Within HSE, rhombohedral InGa2Zn in R-3m (lattice fixed to that of InGa2Al) is found to have a computed E_gap of 0.00 eV.
rhombohedral HgHfN2 in R-3m was studied in r²SCAN, where its formation energy equals -0.86 eV per atom.
trigonal RbLiHgF6 in P312 was studied in PET-MAD-S 1.6 (machine-learned potential), where its lowest Γ-point phonon frequency excluding acoustic modes (imaginary reported as negative) equals 64.95 cm-1.
Within PET-OMat-S (machine-learned potential), ZrTiPdPtSi2 in I212121 is found to have a shear modulus (VRH average) of 64.87 GPa, a modulus of elasticity (Hill average) of 169.1 GPa, a max. Γ phonon freq. (computed cell) of 332.8 cm-1, a ZrTiPt2Si2–ZrTiPd2Si2 mixing energy (P-4m2 endmembers as reference) of 2.629 meV atom⁻¹, a Poisson's ratio (Voigt–Reuss–Hill average) of 0.304 and a longitudinal sound velocity v_l (polycrystalline) of 5.486 km s⁻¹.
tetragonal TiPtHg in P4/nmm was studied in rMS-RPBEl, where its N(E) within ~0.2 eV of E_F equals 0.800 states/eV per atom.
Ir2AgAuSn8 in I4/mmm (+4.5% shear strain between [001] and [100]) was studied in MACE-MPA-0 (machine-learned potential), where its strain-induced change in total energy equals 3.049 meV atom⁻¹ and its shear component of the stress tensor equals 0.886 GPa.
triclinic ordered AgIn0.5Ga0.5Se0.5Te1.5 in P1 was studied in MACE-MPA-0 (machine-learned potential), where its cell volume per atom equals 31.8 Å^3/atom.
Within TASK, Rb2Sb2STeSe2 in P1 (remark: doubtful) is found to have a directionally averaged hole effective mass (harmonic mean) of 3.659 m₀.
monoclinic ordered Sn0.25Si0.25Ge0.5 in C2/m was studied in r2SCAN+rVV10, where its formation energy equals 0.06 eV per atom.
Within SevenNet-l3i5 (machine-learned potential), AlW2C2 in Immm (remark: doubtful: it relaxed to a cell whose proportions differ from the given one's by over 8%) is found to have a cell volume per atom of 11.7 Å^3/atom.
rhombohedral RbMgN3O6 in R3 was studied in r²SCAN (remark: without LO-TO splitting), where its highest-frequency Γ mode without LO–TO splitting equals 1415 cm-1.
Within MACE-MPA-0 (machine-learned potential), Zn3InGaSe6 in R3m (remark: doubtful: the cells may differ in a second way, such as a distortion that only some of them made, so their differences needn't come from the stated change) is found to have a formation energy of -0.60 eV per atom.
Within DFT-LDA, hexagonal LaNi3Cu2 in P6/mmm (ε_biax = +1.2% in the (0001) plane) is found to have a computed E_gap of 0.00 eV. As measured, unstrained LaNi3Cu2 (Haucke compound, P6/mmm) has a band gap of 0 eV (a metal, no gap).
CaScLiS3 in C2/m was studied in PET-MAD-S 1.6 (machine-learned potential), where its cell volume per atom equals 19.5 Å^3/atom.
Within OFR2, tetragonal ordered Mo0.5W0.5Pt4 in P4/m is found to have a N(E) within ~0.4 eV of E_F of 0.856 states/eV per atom.
trigonal CoAuCu in P3m1 (ε_biax = +1% in the (11-20) plane) was studied in r²SCAN, where its cell volume per atom equals 13.9 Å^3/atom.
Within HSE, tetragonal LaYO2H2 in P-4m2 (superlattice with 2/2 periodicity) is found to have a formation energy of -2.34 eV per atom.
TiFeTe in F-43m was studied in BLYP, where its computed minimum direct band gap equals 1.290 eV.
orthorhombic Ag3Sb in Pmmn was studied in rSCAN, where its N(E) within ~0.2 eV of E_F equals 0.194 states/eV per atom.
Ga4P3As in R-3m (on the lattice of In4P3As) was studied in MACE-MPA-0 (machine-learned potential), where its lowest Γ-point phonon frequency excluding acoustic modes (imaginary reported as negative) equals -107.0 cm-1.
ThSi2-type yttrium disilicide was studied in GGA-PBEsol, where its cell volume per atom equals 18.7 Å^3/atom. As measured, YSi2 (P6/mmm) has a volume of 17.53 Å³/atom (diffraction).
Within GGA-PBEsol, monoclinic ordered Cd0.25Hg0.5Zn0.25S in Cm (-0.5% axial strain in the [100] direction) is found to have a cell volume per atom of 23.5 Å^3/atom.
Within PET-MAD-S 1.6 (machine-learned potential), Fr2AgGaF6 in Fm-3m is found to have a cell volume per atom of 18.2 Å^3/atom.
Within r²SCAN, monoclinic YScC in P2/m (+2.4% axial strain in the [010] direction) is found to have a N(E) within ~0.2 eV of E_F of 0.774 states/eV per atom, a strain-induced change in total energy of 5.301 meV atom⁻¹ and an applied uniaxial stress (σ > 0 for tension) of 3.434 GPa.